Computed values

crystal	symmetry	system	theory	remark	result	expt.
hexagonal Hf2N2S	P6_3/mmc	-4.5% biaxial strain in the (0001) plane	revPBE	-	mean electron mass 0.39 electron masses	-
cubic YHo3N4	Pm-3m	-	PBEsol	-	largest spin moment on one atom 3.856 μB	-
TiRuIr2O8	Cmm2	+0.8% uniaxial strain along [010]	PBE	-	calculated band gap 0.00 eV	-
In4Ga2N3As3	Cm	-	LDA	-	volume 19.1 Å³ per atom	-
cubic SiSn	F-43m	-	PBEsol	without LO-TO splitting	top optical phonon 344 cm⁻¹	-
rhombohedral In6AlN5As2	R3m	-	PET-OMat-S (machine-learned potential)	-	shear modulus (Hill average) 27.21 GPa; Young's modulus (Hill average) 73.98 GPa; elastic constant C11 118.7 GPa; elastic constant C12 64.13 GPa; elastic constant C13 67.76 GPa; elastic constant C33 163.9 GPa	-
cubic bismuth monotelluride	Fm-3m	-	PBEsol	without LO-TO splitting	top optical phonon 102 cm⁻¹	BiTe (P-3m1): highest zone-centre phonon = 128 cm⁻¹ (film, Raman at room temperature)
rhombohedral Hg5STe4	R3m	-	PET-OMat-S (machine-learned potential)	-	elastic constant C44 12.20 GPa; Poisson's ratio (Hill average) 0.324; longitudinal speed of sound in a polycrystal 2.660 km/s; transverse speed of sound in a polycrystal 1.357 km/s; elastic Debye temperature 138.5 K	-
tetragonal tungsten triselenide	P4/mbm	-0.75% biaxial strain in the (001) plane	LDA	doubtful: the gap is so narrow that the bands may be crossed or inverted	calculated band gap 0.03 eV	-
tetragonal titanium(IV) oxide	P4_2/mnm	on the lattice of SnO2	PBE	-	bulk modulus 74 GPa	unstrained TiO2 (rutile, P42/mnm): bulk modulus = 215 GPa
tetragonal FeRe2CSn	P4/mmm	-	MACE-MPA-0 (machine-learned potential)	not the ground state; without LO-TO splitting	top optical phonon 486 cm⁻¹	-
PbZnTe2	R-3m	-	PBEsol	-	density of states within about 0.2 eV of the Fermi level 0.216 states/eV per atom; mean Fermi velocity 6.171 10⁵ m/s	-